ReIr4 [I4/m] by DFT (PBEsol) → cell volume per atom 14.1 Å³/atom
LiBeN [P21/c] by DFT (PBEsol) → cell volume per atom 8.4 Å³/atom; vs experiment: volume 8.58 Å³/atom (diffraction)
BiTeS2O [P4/nmm] by r2SCAN+rVV10 → cell volume per atom 20.6 Å³/atom
Cu3AgAl3 [P1] by DFT (PBEsol) → cell volume per atom 13.6 Å³/atom
YPo [Fm-3m] by r2SCAN meta-GGA → cell volume per atom 31.8 Å³/atom; vs experiment: volume 30.53 Å³/atom (diffraction)
La3Au2Ag3 [P-62m] by r2SCAN meta-GGA → cell volume per atom 25.6 Å³/atom
ScCoC2 [P4/nmm] by HISS → cell volume per atom 9.8 Å³/atom
MgZnGa2Al2O8 [Imm2] by SevenNet-0 (machine-learned potential) → cell volume per atom 10.3 Å³/atom